crystal & space group & case & method & result & measured \\
\hline
wittichenite-type Cu$_3$SbS$_3$ & - & - & HSE & calculated E$_g$ (direct) 2.19 eV; calculated band gap in the presence of spin-orbit coupling 1.94 eV & Cu3SbS3 (I-43m): band gap = 1.0 eV (approximate); Cu3SbS3 (phase not stated): band gap = 1.83 eV (approximate value) \\
Rh2WO6 & P42/mnm & - & r²SCAN & atomic volume 10.8 Å3/atom & - \\
bcc lanthanum & - & - & r²SCAN & atomic volume 38.3 Å3/atom & La (Fm-3m): volume = 37.13 Å³/atom (diffraction) \\
Ta$_3$MnFe$_8$ & P3m1 & (20$\bar{2}$1)-oriented surface & r²SCAN & surface energy γ 2.80 J/m2 & - \\
SbSe$_2$ & C2/m & - & an optimally tuned hybrid (PBE-based) & tuned short-range exact-exchange mixing parameter 23.1 %; ⟨r²⟩ − ⟨r⟩² of the Wannier function used for tuning 3.77 Å² & - \\
3R-niobium diselenide & - & nonmagnetic calculation & r2SCAN+rVV10 & ΔH$_f$ -0.99 eV per atom & - \\
HfFe$_3$ & P6$_3$/mmc & - & r²SCAN & atomic volume 14.0 Å3/atom & - \\
LaCuSn & P6$_3$/mmc & He$_\text{i}$ & r²SCAN & interstitial helium binding energy -1.16 eV; volume change on inserting one He atom -1.1 Å^3; He-induced change in net cell magnetic moment (one atom added) 0.00 μ_B & - \\
CdSnAsP & Cc & - & r2SCAN+rVV10 & magnetic moment per atom 0.00 Bohr magnetons per atom & - \\
Nb$_2$OsB$_2$ & P4/mnc & (101)-oriented surface & GGA-PBEsol & surface energy γ 2.94 J/m2 & - \\
ScNi4P3 & P4/mmm & (102) surface & the study of adsorption in HSE06+D4 (starting from r2SCAN's structures) & hydrogen adsorption energy E$_{ads}$ at the HSE06-D4 level 0.24 eV; E$_{ads}$ of CO (HSE06+D4) -1.44 eV; ΔΔE_ads(H − CO) with the D4-corrected HSE06 hybrid functional 1.68 eV & - \\
titanium nitride & - & nonmagnetic calculation & r²SCAN & ΔH$_f$ -1.95 eV per atom & TiN (NaCl type, Fm-3m): formation enthalpy = -336 kJ/mol (298 K) \\
BaY2CoO5 & Pnma & - & HSE & ΔH$_f$ -2.99 eV per atom & - \\
Sr$_6$SnO$_8$ & Fm$\bar{3}$m & - & evGW0 from r2SCAN & evGW0 direct band gap 4.95 eV & - \\
manganese metasilicate clinopyroxene & - & - & r2SCAN+U & mass density 3.78 g/cm^3; formation energy ΔE$_{cp}$ relative to the most competing phases -1 meV atom⁻¹ & density = 3.819 g/cm³ (primitive clinopyroxene) \\
GaZr$_3$S$_3$ & P2$_1$/m & - & r²SCAN & mass density 4.91 g/cm^3; formation energy ΔE$_{cp}$ relative to the most competing phases 165 meV atom⁻¹; crystal binding energy relative to isolated atoms 5.55 eV per atom; density of states at the Fermi level 0.35 per eV per atom & - \\